Ti2VO4 (C2/c)
functional: r2SCAN+U
largest atomic moment: 2.12 μB
magnetisation: 0.00 T

Ta4FeGa (P4/mcc)
functional: DFT-r2SCAN
largest atomic moment: 1.67 μB
magnetisation: 0.00 T
size of the spin polarisation at Fermi level: 0.00 %
lead of parallel spins over the best other order: -31 meV per magnetic atom

LiCrBr4 (P2/m)
functional: r2SCAN+rVV10
remark: the magnetic order is undecided
largest atomic moment: 2.85 μB
magnetisation: 0.24 T
lead of parallel spins over the best other order: 0.0 meV per magnetic atom

HoNi2Si3 (I4/mmm)
functional: DFT-r2SCAN
remark: 4f moments left out; the magnetic order is undecided
largest atomic moment: 0.37 μB
magnetisation: 0.00 T
size of the spin polarisation at Fermi level: 0.00 %
lead of parallel spins over the best other order: -1 meV per magnetic atom

Ba2AmZrO6 (P4/mmm)
functional: DFT-r2SCAN
largest atomic moment: 4.48 μB
magnetisation: 0.00 T

Gd2Ti2O5Te2 (I4/mmm)
functional: DFT-r2SCAN
remark: the magnetic order is undecided
largest atomic moment: 6.90 μB
magnetisation: 0.00 T
lead of parallel spins over the best other order: -3 meV per magnetic atom

Sr7Mn4O13 (P21/c)
functional: r2SCAN+U
largest atomic moment: 3.10 μB
magnetisation: 0.00 T
lead of parallel spins over the best other order: -106 meV per magnetic atom

VTe2 (C2/m)
functional: r2SCAN+rVV10
remark: the magnetic order is undecided
largest atomic moment: 1.55 μB
magnetisation: 0.20 T
size of the spin polarisation at Fermi level: 57 %
lead of parallel spins over the best other order: 2 meV per magnetic atom

Fe4Ir (I4/m)
functional: DFT-r2SCAN
largest atomic moment: 2.94 μB
magnetisation: 2.25 T
size of the spin polarisation at Fermi level: 18 %
lead of parallel spins over the best other order: 115 meV per magnetic atom

Fe8Ga (I4/mmm)
functional: DFT-r2SCAN
largest atomic moment: 2.78 μB
magnetisation: 2.26 T
size of the spin polarisation at Fermi level: 40 %
lead of parallel spins over the best other order: 218 meV per magnetic atom

Hf2Fe3Ir (P63/mmc)
functional: DFT-r2SCAN
largest atomic moment: 2.43 μB
magnetisation: 0.00 T
size of the spin polarisation at Fermi level: 0.00 %
lead of parallel spins over the best other order: -17 meV per magnetic atom

K2MnSe2 (Ibam)
functional: r2SCAN+rVV10
largest atomic moment: 4.16 μB
magnetisation: 0.00 T
lead of parallel spins over the best other order: -170 meV per magnetic atom

K2MnV2O7 (P-421m)
functional: r2SCAN+U
largest atomic moment: 4.01 μB
magnetisation: 0.00 T
lead of parallel spins over the best other order: -1 meV per magnetic atom

Mg5VO6 (C2/m)
functional: DFT-r2SCAN
largest atomic moment: 2.15 μB
lead of parallel spins over the best other order: -179 meV per magnetic atom

FeAlSi (P4mm)
functional: DFT-r2SCAN
largest atomic moment: 0.83 μB
magnetisation: 0.00 T
size of the spin polarisation at Fermi level: 0.00 %
lead of parallel spins over the best other order: -7 meV per magnetic atom

ScGa (Cmcm)
functional: DFT-r2SCAN
remark: the magnetic order is undecided
largest atomic moment: 0.10 μB
magnetisation: 0.06 T
size of the spin polarisation at Fermi level: 24 %
lead of parallel spins over the best other order: 2 meV per magnetic atom

CuVSbO6 (Pc)
functional: r2SCAN+U
largest atomic moment: 0.69 μB
magnetisation: 0.00 T
lead of parallel spins over the best other order: -8 meV per magnetic atom

In6ReO12 (R-3)
functional: DFT-r2SCAN
largest atomic moment: 0.43 μB
magnetisation: 0.00 T
lead of parallel spins over the best other order: -1 meV per magnetic atom

YMnB (P4/nmm)
functional: DFT-r2SCAN
remark: the magnetic order is undecided
largest atomic moment: 2.11 μB
magnetisation: 0.48 T
size of the spin polarisation at Fermi level: 11 %
lead of parallel spins over the best other order: 4 meV per magnetic atom

Ni4SnGeO8 (Immm)
functional: r2SCAN+U
largest atomic moment: 1.68 μB
magnetisation: 0.00 T
lead of parallel spins over the best other order: -87 meV per magnetic atom

PrNi4As2 (P42/mnm)
functional: DFT-r2SCAN
remark: 4f moments left out; the magnetic order is undecided
largest atomic moment: 0.09 μB
magnetisation: 0.04 T
size of the spin polarisation at Fermi level: 4 %
lead of parallel spins over the best other order: 0.0 meV per magnetic atom

YZrGa3 (Immm)
functional: DFT-r2SCAN
remark: the magnetic order is undecided
largest atomic moment: 0.08 μB
magnetisation: 0.02 T
size of the spin polarisation at Fermi level: 5 %
lead of parallel spins over the best other order: 4 meV per magnetic atom

ZnNi2O4 (I41/a)
functional: r2SCAN+U
largest atomic moment: 1.00 μB
magnetisation: 0.34 T
lead of parallel spins over the best other order: 8 meV per magnetic atom

Ca2Mn3O8 (C2/m)
functional: r2SCAN+U
remark: the magnetic order is undecided
largest atomic moment: 2.64 μB
magnetisation: 0.70 T
lead of parallel spins over the best other order: 0.0 meV per magnetic atom
measured: ordered moment = 2 μB (for Mn, 4 K, neutron powder diffraction)

Zr4Co7Ge6 (Im-3m)
functional: DFT-r2SCAN
largest atomic moment: 1.18 μB
magnetisation: 0.05 T
size of the spin polarisation at Fermi level: 94 %
lead of parallel spins over the best other order: -14 meV per magnetic atom

Sc2SnO (Pnma)
functional: DFT-r2SCAN
largest atomic moment: 0.19 μB
magnetisation: 0.05 T
size of the spin polarisation at Fermi level: 58 %

hollandite-type MnO2
functional: r2SCAN+U
largest atomic moment: 2.59 μB
magnetisation: 0.00 T
lead of parallel spins over the best other order: -21 meV per magnetic atom
measured: MnO2 (P42/mnm): ordered moment = 2.34 μB (for Mn)

SrFeSbO5 (C2/c)
functional: DFT-HSE06
largest atomic moment: 3.81 μB
magnetisation: 0.00 T
lead of parallel spins over the best other order: -16 meV per magnetic atom

Nb2Co3Ga2 (R3m)
functional: DFT-PBEsol
largest atomic moment: 0.65 μB
magnetisation: 0.12 T
size of the spin polarisation at Fermi level: 100 %
lead of parallel spins over the best other order: 13 meV per magnetic atom

ZrFeCo (Imma)
functional: DFT-r2SCAN
largest atomic moment: 2.56 μB
magnetisation: 0.75 T
size of the spin polarisation at Fermi level: 13 %
lead of parallel spins over the best other order: 36 meV per magnetic atom

MnCo2Ni8 (C2/m)
functional: DFT-r2SCAN
largest atomic moment: 3.51 μB
magnetisation: 1.28 T
size of the spin polarisation at Fermi level: 64 %
lead of parallel spins over the best other order: 50 meV per magnetic atom

Sr2Mn(OH)6 (P21/c)
functional: r2SCAN+U
largest atomic moment: 4.20 μB
magnetisation: 0.00 T
lead of parallel spins over the best other order: -1 meV per magnetic atom